DFT results

Fe3Ge (Pm-3n); r2SCAN+SOC; density of states within about 0.2 eV of the Fermi energy: 0.375 states/eV per atom; maximum atom-resolved spin moment: 2.750 μ_B; highest atom-resolved orbital moment m_L in absolute value: 0.061 μ_B [experiment: Fe3Ge (Pm-3m): ordered moment = 2.2 μB (for Fe, by magnetisation measurements)]
MnP-type PdGe (Pnma), -3.6% biaxial strain in the (001) plane, other dimensions held; PBEsol; density of states within about 0.2 eV of the Fermi energy: 0.238 states/eV per atom; strain energy per atom: 46.62 meV per atom; direction-averaged in-plane stress σ_ip (positive for tension): -14.24 GPa